monoclinic NbCa2N3 in C2/c, monoclinic; PET-OMat-S+D3(BJ) (machine-learned potential); bulk modulus 123 GPa
tetragonal Ir in I4/mmm, tetragonal; WC; volume 14.6 Å³/atom [experimental value: Ir (Fm-3m): volume 14.15 Å³/atom (diffraction)]
Mn2CoSn in F-43m, +1.2% uniaxial strain along [111]; optB88-vdW; density of states within about 0.2 eV of the Fermi level 1.400 states/eV per atom; mean Fermi velocity 2.016 10⁵ m/s; spin polarisation near the Fermi level -58.60 %; largest spin moment on one atom 3.155 μB
tetragonal SiP in I4mm, tetragonal; HSE06; volume 15.8 Å³/atom [experimental value: SiP (Cmc21): volume 20.64 Å³/atom (293 K, diffraction)]